First-principles data

* fluorite-type CoSi2, -1% uniaxial strain along [110]: DFT (LDA) volume 12 A^3/atom; vs experiment: unstrained CoSi2 (Fm-3m): volume 12.87 Å³/atom (diffraction)
* Cu3Au-type TaIr3: SCAN formation enthalpy -0.8 eV atom⁻¹
* O1 Zn1, +0.75% uniaxial strain along [0001]: Tersoff (force field) (remark: without LO-TO splitting) highest Γ-point phonon frequency 661 1/cm; vs experiment: O1 Zn1 (P63mc): highest zone-centre phonon 552 cm⁻¹ (the silent B1 mode, at 10 K, by inelastic neutron scattering, on a single crystal)
* trigonal Au3 Cs1 Se2 (space group P-3m1): SCAN theoretical minimum direct energy gap 2.354 eV
* rock-salt ZrC (space group Fm-3m), +3% uniaxial strain along [110], other dimensions held: DFT-PBEsol density of electronic states g(E) within roughly 0.2 eV on either side of the Fermi level 0.156 states/eV per atom, mean carrier speed at the Fermi energy 5.391 10⁵ m/s, intraband plasma frequency ωp (isotropic average) 3.205 eV, directionally averaged resistivity–mean free path product 30.47 10⁻¹⁶ Ω m², energy relative to the unstrained structure 15.50 meV/atom, uniaxial stress (tension positive) 12.62 GPa
* cubic Be2 C1 (space group Fm-3m), at 5 GPa: hybrid DFT (HSE06) theoretical bandgap 2.0 eV
* cubic Ag1 Li3 (space group Pm-3m): PET-OMAD-S (machine-learned potential) volume 16 A^3/atom
* trigonal C2 Hf1 N1 Ti2 (space group P-3m1): DFT-PBEsol bulk modulus 267 GPa
* cubic BaF2 (space group Fm-3m): DFT-PBEsol G_Hill 26.05 GPa, Young's modulus (Voigt–Reuss–Hill average) 68.61 GPa, elastic stiffness coefficient c11 96.71 GPa, elastic stiffness coefficient c12 45.31 GPa, elastic stiffness coefficient c44 26.29 GPa, highest Gamma-point phonon wavenumber of the calculated cell 318.9 1/cm; vs experiment: shear modulus 25 GPa (cubic, 293 K, polycrystal average from single-crystal data), Young's modulus 65.6 GPa, C11 91.99 GPa (single crystal, 298 K), C12 41 GPa (293 K), C44 25.3 GPa (frankdicksonite, single crystal, 298 K)
* rhombohedral C2 Si1 Ti1 (space group R3m), +2% biaxial strain in the (0001) plane, other dimensions held: PBE0 theoretical bandgap 2.8 eV
* tetragonal B1 In1 N2 (space group P-4m2), -0.5% biaxial strain in the (001) plane: B3LYP theoretical minimum direct energy gap 2.452 eV
* antifluorite Na2Te, at 2 GPa: AM05 hole conductivity effective mass (directional harmonic mean) 0.637 m_e
* rhombohedral ordered Sc0.5Ga0.5N (space group R-3m): GW (G0W0@PBEsol) theoretical bandgap 2.6 eV
* rhombohedral Mg2 O6 Sn1 Ti1 (space group R3): DFT-PBE formation enthalpy -2.5 eV atom⁻¹
* rhombohedral ordered In0.5Ga0.5N (space group R3m), +3.6% uniaxial strain along [0001], other dimensions held: DFT-PBEsol energy relative to the unstrained structure 16.16 meV/atom, uniaxial stress (tension positive) 10.69 GPa
* cubic ordered CaTe0.75Se0.25 (space group Pm-3m): PET-OMAD-S (machine-learned potential) bulk modulus 37 GPa
* MgHgSeTe (space group R3m): DFT (r2SCAN) CBM effective mass 0.08 m_e
* tetragonal K1 Li1 Se1 (space group P4/nmm): GW (G0W0@PBEsol) theoretical bandgap 4.1 eV
* tetragonal ordered Ge0.5Si0.5C (space group P-4m2): PBEsol on HSE06 bands with spin–orbit coupling mobility of electrons parallel to the c axis at T = 300 K 1990 cm²/Vs
* tetragonal Ge4 Nb1 W1 (space group P4/mmm): DFT-PBEsol density of electronic states g(E) within roughly 0.2 eV on either side of the Fermi level 0.305 states/eV per atom, intraband plasma frequency ωp (isotropic average) 3.918 eV, Drude plasma frequency for light polarized in the basal plane 4.414 eV, ħω_p,c 2.665 eV, directionally averaged resistivity–mean free path product 19.25 10⁻¹⁶ Ω m², in-plane ρ0 × λ (⊥ c) 15.13 10⁻¹⁶ Ω m²
* Ba2TeS (space group P4/mmm): r2SCAN+D3(BJ) volume 38 A^3/atom
* rhombohedral Na1 Se2 Y1 (space group R-3m): rSCAN CBM effective mass 0.50 m_e
* iron pyrite (FeS2), at 20 GPa: DFT-PBEsol bulk modulus 273 GPa; vs experiment: FeS2 (pyrite, Pa-3) at ambient pressure: bulk modulus 147.9 GPa (from elastic constants)
* hexagonal B1 N1 (space group P-6m2): rev-vdW-DF2 a-axis length 2.512 Å, c lattice constant 6.522 Å, D_calc 2.312 g/cc, average nearest-neighbor distance 1.450 Å; vs experiment: a = 2.504, c = 6.661 Å (α, hexagonal); B1 N1 (cubic, F-43m): density 3.48 g/cm³ (theoretical full density)